[r²SCAN] neodymium thorium osmium silicide (NdThOs3Si3) [P4/nmm], without spin polarization: bulk modulus = 127 GPa
[RPBE] K2BaSiO4 [I4/mcm], compare: mixture: GGA-RPBE atomic volume = 18.09 Å^3/atom, RPBE formation energy = -2.223 eV/atom
[r²SCAN] Cs3SbS4 [I-43m]: volume = 37.9 Å^3/atom; vs experimental value: Cs3SbS4 (Pnma): volume 36.21 Å³/atom (298 K, diffraction)
[GGA-PBE] La-Ni-Sn compound LaNi4Sn2 [I4/mcm]: E_f = -0.42 eV/atom
[DFT-LDA] Gd-Mg-Tl compound Gd2Mg3Tl3 [Fmmm]: site magnetic moment (max.) = 7.07 Bohr magnetons, volume magnetization μ0M = 0.00 T, absolute spin polarisation at the Fermi level = 0.0 %, magnetic energy difference ΔE = E_other − EFM (lowest-energy other order) = -7 meV per magnetic atom
[r2SCAN+rVV10] lanthanum aluminum chloride (LaAlCl) [P-3m1]: monolayer ionization potential = 4.21 eV, total magnetic moment per area of an isolated single layer = 0 μB per nm², theoretical ΔEg (free-standing 1L − bulk) = 0.00 eV, ΔE_vac across an isolated layer = 0.00 eV
[HSE] lithium gold arsenide (Li2AuAs) [Cmcm]: theoretical bandgap energy = 0.00 eV
[r2SCAN+rVV10] half-Heusler CdLiSb: G = 18 GPa, Young's modulus E = 49 GPa
[phonons alone in PBEsol, at 300 K] ε-TiO: 300 K mean free path of conduction electrons = 21.5 nm
[r²SCAN] BaZnS2 [C2/c]: magnetic moment per atom = 0.00 Bohr magnetons per atom
[GGA-PBE] Gd-Al compound GdAl2 [P63/mmc]: volumetric mass density = 5.65 g/cm3, energy relative to competing phases = 17 meV/atom, cohesive energy of the solid = 4.03 eV/atom, electronic density of states at the Fermi level N(EF) = 0.58 per eV per atom; vs experimental value: GdAl2 (Fd-3m): density 5.689 g/cm³ (X-ray density)
[GGA-PBE] MgSi4B2 [Cmcm]: volume = 14.4 Å^3/atom
[r²SCAN] silver lutetium fluoride (AgLuF4) [I4/mcm]: magnetic moment per atom = 0.00 Bohr magnetons per atom
[r²SCAN] rubidium silver aluminum fluoride (RbAgAlF6) [Imma]: volumetric mass density = 4.22 g/cm3, energy relative to competing phases = 4 meV/atom, cohesive energy of the solid = 4.26 eV/atom
[r²SCAN] KClO5 [Cm]: theoretical bandgap energy = 0.20 eV
[r2SCAN+rVV10] ThGaBaRbTe5 [Cmc21]: volumetric mass density = 5.69 g/cm3, energy relative to competing phases = 39 meV/atom, cohesive energy of the solid = 4.07 eV/atom